Simulation summary

According to r²SCAN+rVV10+SOC, HfSe2 (space group P63mc) has a V/N of 25.5 Å³/atom.
At the HISS level, InZnTiHf (space group P4mm, tetragonal) (remark: without LO-TO splitting) shows a highest-frequency Γ mode without LO–TO splitting of 226 cm-1.
At the r²SCAN level, LaSCl (space group Pnma, orthorhombic) shows a V/N of 24.1 Å³/atom. Measurements on LaSCl (Pbcm) find a volume of 28.01 Å³/atom (diffraction).
According to SevenNet-0 (machine-learned potential), ordered Mg0.5Hg0.5Se (space group Cm, monoclinic) has a ΔEf of -0.70 eV/atom.
According to N12, LiNbO3-type MgSiO3 has a lowest optical phonon frequency at Γ (imaginary shown as negative) of 276.5 cm-1, an orientationally averaged electronic relative permittivity εr,∞ of 3.183, a directionally averaged long-wavelength refractive index of 1.784 and an extraordinary minus ordinary refractive index of 0.006. Experimentally, MgSiO3 (Pbca) has an electronic permittivity of 2.76 (along a, 60 K, polarised infrared reflectance). Experimentally, MgSiO3 (clinoenstatite) has a refractive index of 1.654 (at 589 nm, single value for biaxial crystal). Experimentally, MgSiO3 (enstatite, Pbca) has a size of the birefringence of 0.009 (single crystal, at 589 nm, natural mineral, gamma minus alpha).
According to HSE, ordered GaAs0.5Sb0.5 (space group P3m1, trigonal) has a calculated direct band gap of 0.196 eV. When GaAs0.5Sb0.5 (alloy, F-43m) is measured, the band gap is 0.81 eV.
According to HSE, Al3Ga2P2Sb3 (space group R3m, rhombohedral) (under 1.5 GPa pressure) has a ΔV/V0 of -2.161 %.
At the PET-OMat-S (machine-learned potential) level, Ta2BaO6 (space group P-31m, trigonal) shows a bulk elastic modulus of 88 GPa.
According to HSE12s, Ag3CdPt6 (space group Pm, monoclinic) (+2.25% biaxial strain in (010), no Poisson relaxation) has a calculated band gap of 0.00 eV.
According to optB88-vdW, MgBaSe2 (space group Cmcm, orthorhombic) has a calculated band gap of 1.97 eV.
According to HSE, MoLiRb2F6 (space group Fm-3m, cubic) has a calculated band gap of 4.44 eV.
At the DFT-LDA level, PbB2Se2S2 (space group C2, monoclinic) shows a mixing energy relative to PbB2Se4 and PbB2S4 in the I422 structure of 4.448 meV atom⁻¹.